{"compound": "AuGa2Pd", "space_group": "Fm-3m, no. 225", "method": "LDA+SOC", "D(E) averaged from about 0.2 eV below to about 0.2 eV above E_F [states/eV per atom]": 0.301, "average electron speed at the Fermi level [10⁵ m/s]": 8.859}
{"compound": "Cd5SeTe4", "space_group": "C2/m", "method": "GGA-PBE", "D(E) averaged from about 0.2 eV below to about 0.2 eV above E_F [states/eV per atom]": 0.316}
{"compound": "NdFeO3 (neodymium orthoferrite)", "space_group": "Pm-3m, no. 221", "system": "at 15 GPa", "method": "GGA-PBEsol", "remark": "not the ground state", "D(E) averaged from about 0.2 eV below to about 0.2 eV above E_F [states/eV per atom]": 1.677, "spin polarisation in the vicinity of the Fermi level [%]": 56.40, "largest atomic spin magnetic moment [μ_B]": 2.988, "measured": "NdFeO3 (Pnma) at ambient pressure: ordered moment = 4.57 μB (for Fe, 43 K)"}
{"compound": "body-centered cubic niobium metal", "method": "GGA-PBEsol", "D(E) averaged from about 0.2 eV below to about 0.2 eV above E_F [states/eV per atom]": 1.475, "average electron speed at the Fermi level [10⁵ m/s]": 5.752, "unscreened plasma energy averaged over polarisation directions [eV]": 9.434, "ρ_0λ averaged over transport directions [10⁻¹⁶ Ω m²]": 3.835, "measured": "plasma energy = 7.91 eV (from infrared Drude fit, optical), product of resistivity and mean free path = 3.72 10⁻¹⁶ Ω m² (the material constant of Mayadas et al.)"}
{"compound": "AgCd2FeTe4", "space_group": "Cm, no. 8", "system": "+3% biaxial strain in the (001) plane", "method": "GGA-PBE", "D(E) averaged from about 0.2 eV below to about 0.2 eV above E_F [states/eV per atom]": 0.569, "spin polarisation in the vicinity of the Fermi level [%]": -30.61, "largest atomic spin magnetic moment [μ_B]": 3.266, "strain energy [meV per atom]": 7.563, "mean in-plane stress σ_∥ (positive = tensile) [GPa]": 1.272}
{"compound": "B2 PtSc", "method": "DFT-LDA", "D(E) averaged from about 0.2 eV below to about 0.2 eV above E_F [states/eV per atom]": 0.590, "average electron speed at the Fermi level [10⁵ m/s]": 7.666, "Voigt–Reuss–Hill shear modulus [GPa]": 45.33, "Young's modulus (Voigt–Reuss–Hill average) [GPa]": 124.4, "elastic stiffness c11 [GPa]": 201.7, "elastic stiffness c12 [GPa]": 142.7}
{"compound": "Cs2CuF4", "space_group": "I4/mmm, no. 139", "system": "at 2 GPa", "method": "DFT-LDA", "remark": "doubtful: the run may have ended in a false, metastable or unconverged electronic or spin state", "D(E) averaged from about 0.2 eV below to about 0.2 eV above E_F [states/eV per atom]": 0.501, "largest atomic spin magnetic moment [μ_B]": 0.000}
{"compound": "RhAl (rhodium aluminide)", "space_group": "P3m1, no. 156", "system": "on the lattice of RhCo", "method": "GGA-PBE", "D(E) averaged from about 0.2 eV below to about 0.2 eV above E_F [states/eV per atom]": 0.626, "average electron speed at the Fermi level [10⁵ m/s]": 5.136}
{"compound": "IrNiSi2", "space_group": "Pmn2_1, no. 31", "system": "+1.5% shear strain between [100] and [001]", "method": "MS2", "D(E) averaged from about 0.2 eV below to about 0.2 eV above E_F [states/eV per atom]": 0.160}
{"compound": "Mo5Ag2", "space_group": "Fmmm", "system": "-0.75% biaxial strain in the (001) plane", "method": "r2SCAN meta-GGA", "D(E) averaged from about 0.2 eV below to about 0.2 eV above E_F [states/eV per atom]": 0.659, "strain energy [meV per atom]": 2.582, "mean in-plane stress σ_∥ (positive = tensile) [GPa]": -3.325}
{"compound": "fluorite-type nickel disilicide", "method": "WC", "D(E) averaged from about 0.2 eV below to about 0.2 eV above E_F [states/eV per atom]": 0.304, "average electron speed at the Fermi level [10⁵ m/s]": 6.846}
{"compound": "PtTe", "space_group": "R-3m, no. 166", "system": "+1.5% biaxial strain in the (0001) plane, other dimensions held", "method": "vdW-DF-cx", "D(E) averaged from about 0.2 eV below to about 0.2 eV above E_F [states/eV per atom]": 0.521, "average electron speed at the Fermi level [10⁵ m/s]": 7.170, "strain energy [meV per atom]": 7.215, "mean in-plane stress σ_∥ (positive = tensile) [GPa]": 2.960}
{"compound": "CaClMoSe2", "space_group": "I-4m2, no. 119", "method": "DFT-LDA", "D(E) averaged from about 0.2 eV below to about 0.2 eV above E_F [states/eV per atom]": 0.558}
{"compound": "PtSe2Te4W2", "space_group": "P3m1, no. 156", "method": "r2SCAN meta-GGA", "D(E) averaged from about 0.2 eV below to about 0.2 eV above E_F [states/eV per atom]": 0.392}
{"compound": "LaCoAsO", "space_group": "P4/nmm", "system": "at 4 GPa", "method": "GGA-PBEsol", "D(E) averaged from about 0.2 eV below to about 0.2 eV above E_F [states/eV per atom]": 0.338, "spin polarisation in the vicinity of the Fermi level [%]": 25.01, "largest atomic spin magnetic moment [μ_B]": 0.517}
{"compound": "Cu3Co", "space_group": "Cmmm", "system": "on the lattice of Fe3Co", "method": "DFT-LDA", "remark": "doubtful", "D(E) averaged from about 0.2 eV below to about 0.2 eV above E_F [states/eV per atom]": 0.713}
{"compound": "Ag3Au", "space_group": "Cmmm, no. 65", "system": "+3.6% shear strain between [010] and [100]", "method": "GGA-PBEsol", "D(E) averaged from about 0.2 eV below to about 0.2 eV above E_F [states/eV per atom]": 0.277}
{"compound": "TiZrC2", "space_group": "P63mc", "method": "r2SCAN meta-GGA", "remark": "doubtful", "D(E) averaged from about 0.2 eV below to about 0.2 eV above E_F [states/eV per atom]": 0.060}
{"compound": "BeC2In2Si", "space_group": "P-6m2, no. 187", "method": "DFT-LDA", "D(E) averaged from about 0.2 eV below to about 0.2 eV above E_F [states/eV per atom]": 0.220}
{"compound": "IrRh2", "space_group": "P-3m1, no. 164", "method": "r2SCAN meta-GGA", "D(E) averaged from about 0.2 eV below to about 0.2 eV above E_F [states/eV per atom]": 1.175}
{"compound": "AgCoSi2", "space_group": "Pmn2_1, no. 31", "method": "GGA-PBE", "D(E) averaged from about 0.2 eV below to about 0.2 eV above E_F [states/eV per atom]": 0.432}
{"compound": "CNi6Si2", "space_group": "P-62m, no. 189", "method": "rSCAN", "D(E) averaged from about 0.2 eV below to about 0.2 eV above E_F [states/eV per atom]": 0.273}
{"compound": "TiS2 (titanium(IV) sulfide)", "system": "ultrathin sheet", "method": "GGA-PBE", "D(E) averaged from about 0.2 eV below to about 0.2 eV above E_F [states/eV per atom]": 0.149}
{"compound": "MoNb", "space_group": "Pm-3m, no. 221", "method": "r2SCAN meta-GGA", "D(E) averaged from about 0.2 eV below to about 0.2 eV above E_F [states/eV per atom]": 0.555, "average electron speed at the Fermi level [10⁵ m/s]": 8.741, "Voigt–Reuss–Hill shear modulus [GPa]": 78.34, "Young's modulus (Voigt–Reuss–Hill average) [GPa]": 210.7, "elastic stiffness c11 [GPa]": 389.9, "elastic stiffness c12 [GPa]": 144.6}